First-principles data

At the PET-OMat-S (machine-learned potential) level, hexagonal silica [P6_222] ((0001) biaxial strain, ε = +1%) (remark: without LO-TO splitting) shows an ω_max(Γ) of 1155 cm^-1. As measured, unstrained SiO2 (P42/mnm) has a highest zone-centre phonon of 966.2 cm⁻¹ (Raman).
According to PW91, rhombohedral HfZrCN [R3m] ((0001) biaxial strain, ε = +2%) has a density of electronic states g(E) within roughly 0.2 eV on either side of the Fermi level of 0.249 states/eV per atom and an average Fermi velocity of 8.210 10⁵ m/s.
At the PET-OMat-S (machine-learned potential) level, Zr2NbHfSi4 [Pm] shows a mean atomic volume of 17.0 Å³ per atom.
According to DFT-PBEsol, monoclinic PtNi7Ge2Si6 [Pm] ((010) biaxial strain, ε = +2.4%) has a calculated band gap of 0.00 eV.
According to DFT (LDA), cubic PtMg2 [Fm-3m] (lattice parameters set to PtIn2 values) has a density of electronic states g(E) within roughly 0.2 eV on either side of the Fermi level of 0.313 states/eV per atom and an average Fermi velocity of 9.346 10⁵ m/s.
At the DFT-r2SCAN level, β-NiGa shows a mean atomic volume of 11.9 Å³ per atom. Measurements on it find a volume of 12.09 Å³/atom (diffraction).
At the MACE-MPA-0+D3(BJ) (machine-learned potential) level, rhombohedral GaAlS3 [R32] shows a polycrystalline shear modulus in the Voigt-Reuss-Hill approximation of 36.59 GPa, a Young's modulus E in the Hill approximation of 97.81 GPa, an elastic constant C11 of 160.1 GPa, an elastic constant C12 of 83.25 GPa, an elastic constant C13 of 61.09 GPa and an elastic constant C33 of 167.7 GPa.
At the MACE-MPA-0 (machine-learned potential) level, cubic HfSnO4 [F-43m] shows a mean atomic volume of 30.1 Å³ per atom.
According to PET-MAD-S 1.6 (machine-learned potential), orthorhombic Mg5Cd3Se8 [P222] has a B_0 of 48 GPa.
According to DFT (LDA), tetragonal Mn6IrNiN2 [P4/mmm] (external pressure of 2.5 GPa) has a relative volume change of -0.732 %.
According to SevenNet-0 (machine-learned potential), orthorhombic tantalum pentoxide [Pmmn] has a mean atomic volume of 14.2 Å³ per atom. In the lab, Ta2O5 (Pmmm) shows a volume of 12.73 Å³/atom (diffraction).
According to DFT-r2SCAN, monoclinic Sn2Ge2SeTe3 [Cm] (-1.5% [001] uniaxial strain) has a calculated band gap of 0.36 eV.
According to DFT-PBE, A-type lanthanum oxide has a calculated band gap of 3.88 eV. Experiment gives it a band gap of 5.4 eV (single crystal, optical absorption edge).
According to DFT-r2SCAN, monoclinic MnFe2Pt3 [P2/m] has a net spin moment of 1.90 Bohr magnetons per atom.
At the DFT-PBEsol level, tetragonal Cd5Se2Te3 [I-4m2] (external pressure of 1 GPa) shows a CBM effective mass of 0.06 m_e.
According to DFT-PBE, Nb3AsP2 [C2] (+0.8% biaxial strain in the (100) plane) has a calculated band gap of 0.00 eV.
At the PET-MAD-S 1.6 (machine-learned potential) level, orthorhombic Ti3NiSi4 [Pmm2] (external pressure of 16 GPa) shows a mean atomic volume of 12.3 Å³ per atom.
At the MACE-MPA-0 (machine-learned potential) level, Cs2AgTaS4 [Fddd] (+3% uniaxial strain along [001]) shows a mean atomic volume of 35.0 Å³ per atom. In experiments on unstrained Cs2AgTaS4 (Fddd), the volume is 32.40 Å³/atom (diffraction).
According to DFT-PBE, ZrTiSi2 [Pmmn] (at 12 GPa) has a density of electronic states g(E) within roughly 0.2 eV on either side of the Fermi level of 0.356 states/eV per atom.
According to DFT-PBE, cubic titanium monosilicide [F-43m] (remark: doubtful: the gap is so narrow that the bands may be crossed or inverted) has a calculated E_g (direct) of 0.040 eV.
According to bond-order (force field), cubic Cd4Te3Se [P-43m] ((111) biaxial strain, ε = +0.5%) has a strain energy of 0.378 meV/atom and a mean in-plane stress σ_∥ (positive = tensile) of 0.370 GPa.
According to DFT-PBE, monoclinic NaLi3C2O6 [C2/m] has a CBM effective mass of 0.77 m_e.
According to DFT-PBEsol, an ultrathin sheet of MoSeTe (+1.2% in-plane biaxial strain) has a nearest-neighbor distance averaged over all atoms of 2.595 Å, a z_max − z_min of the atomic positions of 3.446 Å, a shortest Se nearest-neighbour distance of 2.538 Å and a maximum first-shell bond length around selenium of 2.538 Å.
According to DFT-PBEsol, PNbS4 [I-4] has a B_0 of 13 GPa.
At the DFT-r2SCAN level, α-lithium gallate (-1% [0001] uniaxial strain) shows a calculated band gap of 4.77 eV. As measured, unstrained LiGaO2 (Pna21) has a band gap of 5.2 eV.
At the DFT-PBEsol level, tetragonal TiCuAl [I4mm] (remark: without LO-TO splitting) shows an ω_max(Γ) of 305 cm^-1.
At the DFT-r2SCAN level, trigonal CoZnO2 [P3m1] ((0001) biaxial strain, ε = -3%) (remark: not the ground state) shows a calculated band gap of 0.18 eV.
At the GFN1-xTB (tight binding) level, orthorhombic AlB5N6 [Amm2] (external pressure of 3 GPa) shows a calculated band gap of 0.68 eV.
According to DFT-PBEsol, trigonal WSiC2 [P3m1] has a lattice parameter a of 3.080 Å, a length of lattice vector c of 11.09 Å, a ρ_calc of 8.597 g/cm3 and a nearest-neighbor distance averaged over all atoms of 1.921 Å.
According to DFT-PBE, Sc2InAlN4 [P4/mmm] (-1.5% uniaxial strain along [001]) has a calculated E_g (direct) of 0.883 eV.
According to GLLB-SC, SnGeSe2 [Cmc21] (+1.6% biaxial strain in the (100) plane) has a calculated band gap of 0.62 eV.
According to PET-OMat-S+D3(BJ) (machine-learned potential), monoclinic NbCl2Br2 [Cm] (remark: without LO-TO splitting) has an ω_max(Γ) of 362 cm^-1.